DFT-PBEsol run on Mg3GeSi4N8 (C2), neutral Si vacancy (V_Si) (site 1 of 3), 32-atom supercell, referenced to the pure elements finished: formation energy = 5.22 eV
DFT-r2SCAN run on TiNi6Si3Ge (Amm2) finished: calculated band gap = 0.00 eV
HISS run on UAsS (P4/nmm) finished: calculated band gap = 0.00 eV; vs measured: band gap = 0 eV (a metal, no gap)
DFT-HSE06 run on (100)-oriented ZnMg2O3 surface (Cmc21), 14.7-Å-thick slab finished: calculated smallest direct gap = 4.136 eV
DFT-PBEsol run on (110)-oriented SnFeMn2 surface (F-43m), 4.2-Å-thick slab finished: net magnetic moment = 2.17 μB/atom
DFT-PBEsol run on (110)-oriented Pt8Mo surface (I4/mmm), 11.8-Å-thick slab finished: density of states within about 0.2 eV of the Fermi level = 1.042 states/eV per atom
PBEsol+DMFT run on CoCr4InSe8 (I-4m2), P dopant on a Se site (P_Se) (next to 3 Cr and 1 In), 1 out of 16 finished: largest lasting moment of a d shell in the paramagnet = 3.177 μB, largest instantaneous moment of a d shell = 3.404 μB
LC-ωPBE run on Ga2MgGeN4 (Amm2) finished: median energy of the optical transitions = 14.77 eV
DFT-HSE06 run on MgPtPdAl (F-43m), (110) surface, 8.7 Å film (remark: doubtful: it includes the strain energy of another functional's geometry) finished: surface energy = 1.19 J/m2
HSEsol run on AlHgCdCuS4 (I-4) finished: calculated band gap = 1.66 eV
HSE06+D3(BJ) run on NbSe2ICl (P-1) finished: calculated widest gap near the Fermi level = 1.800 eV, calculated gap between filled and empty levels = 1.800 eV
DFT-r2SCAN run on GeSbTe3, ultrathin sheet finished: density of states within about 0.4 eV of the Fermi level = 0.508 states/eV per atom
DFT-PBEsol run on (11-20)-oriented MoNb2ZrN4 surface (P3m1), 6.0-Å-thick slab finished: calculated band gap = 0.00 eV
HSEsol run on Y3FeAl3Sn2 (P-62m) finished: calculated band gap = 0.00 eV
MACE-MPA-0 (machine-learned potential) run on InHg2CuSe4 (Cm) finished: bulk modulus = 40 GPa
DFT-PBEsol run on Nb8Ta, (100) thin film, around 10 Å in thickness finished: calculated band gap = 0.00 eV
DFT-PBEsol run on Pt2PdTe6 (P-31m), (10-10) surface, 12.1 Å film finished: density of states within about 0.2 eV of the Fermi level = 0.486 states/eV per atom
HSEsol run on (110)-oriented ZnSc2Mg surface (P4mm), 6.6-Å-thick slab finished: work function = 3.19 eV
DFT-HSE06 run on La5Ge2Te (Fmmm) finished: density of states within about 0.4 eV of the Fermi level = 0.917 states/eV per atom
r²SCAN+rVV10 run on (11-20)-oriented Ni2CoV3Si3 surface (P3m1), 7.4-Å-thick slab finished: calculated band gap = 0.00 eV
DFT-PBEsol run on Co8Fe4Si3Ge (P4/mmm) finished: largest spin moment on one atom = 2.762 μB
r²SCAN+SOC run on Ga2Rh3Ca (P6/mmm), Zn dopant on a Ga site (Zn_Ga), 1 out of 12 finished: density of states within about 0.4 eV of the Fermi level = 0.561 states/eV per atom
DFT-r2SCAN run on (10-10)-oriented Zn3Se2Te surface (P63mc), 7.1-Å-thick slab finished: surface energy = 0.30 J/m2
TASK run on (010)-oriented Au2NiLa2 surface (C2/m), 8.0-Å-thick slab finished: work function = 2.58 eV